When AsBGaN [P-6m2] (external pressure of 1.5 GPa) is calculated with PBE+D3(BJ) (remark: doubtful: the gap is so narrow that the bands may be crossed or inverted), the calculated minimum direct band gap is 0.239 eV. When GeO7Sc2Si [Cm] (+1.6% equibiaxial strain in (001), other strain components zero) is calculated with DFT-HSE06, the calculated minimum direct band gap is 6.479 eV. Measurements on Mg0.5Zn0.5O (alloy, P63mc) find a band gap of 4.5 eV (film). We ran DFT-PBEsol on ordered Mg0.5Zn0.5O [P3m1] (uniaxial strain ε = -2% along [0001]) and found that its calculated minimum direct band gap is 1.722 eV. When ordered Zr0.5Hf0.5O2 [P2_1/c] is calculated with PBE0@PBE, the calculated minimum direct band gap is 6.441 eV. When Al2Ga2O8Sn [C2/m] (uniaxial strain ε = +1% along [001]) is calculated with DFT-PBE, the calculated minimum direct band gap is 2.526 eV. In the lab, AlN (P63mc) shows a band gap of 6.2 eV (2H, 300 K). When w-aluminum nitride is calculated with PBE0@PBE, the calculated minimum direct band gap is 6.172 eV. When AlBN2 [R3m] (uniaxial strain ε = +1% along [0001]) is calculated with SCAN, the calculated minimum direct band gap is 4.495 eV. Measurements on SiC (3C, F-43m) find a smallest direct gap of 5.8 eV (X5v-X1c critical point transition, assigned with band calculation, reflectivity). We ran HSEsol on 14H-silicon carbide and found that its calculated minimum direct band gap is 3.878 eV. We ran PBE0 on Sc3In2N5 [I4/mmm] (-3% biaxial strain in the (001) plane, other dimensions held) and found that its calculated minimum direct band gap is 2.019 eV. We ran LAK on HfTiO4 [Pmn21] (+2.25% biaxial strain in the (001) plane) and found that its calculated minimum direct band gap is 4.120 eV. Experimentally, ZrSe2 (P-3m1) has a smallest direct gap of 1.61 eV. We ran DFT-HSE06 on zirconium diselenide [P2_1/c] and found that its calculated minimum direct band gap is 1.425 eV. We ran HSE06@PBE on ordered Ge1.5Si1.5N4 [C2] (shear strain of +4.5% between the [010] and [001] directions) and found that its calculated minimum direct band gap is 4.624 eV. When a sheet of InGaS2 (+3% biaxial strain in its plane) is calculated with DFT-PBEsol, the calculated minimum direct band gap is 1.575 eV. We ran DFT-PBE on HfO6Pb2Ti [I4/m] and found that its calculated minimum direct band gap is 2.342 eV. When CdZn2O3 [Imm2] is calculated with DFT (LDA) (remark: doubtful: the gap is so narrow that the bands may be crossed or inverted), the calculated minimum direct band gap is 0.049 eV. Measurements on PbI2 (hexagonal, P-3m1) find a band gap of 2.57 eV. We ran GW (G₀W₀@PBE) on 6R-lead(II) iodide and found that its calculated minimum direct band gap is 3.025 eV.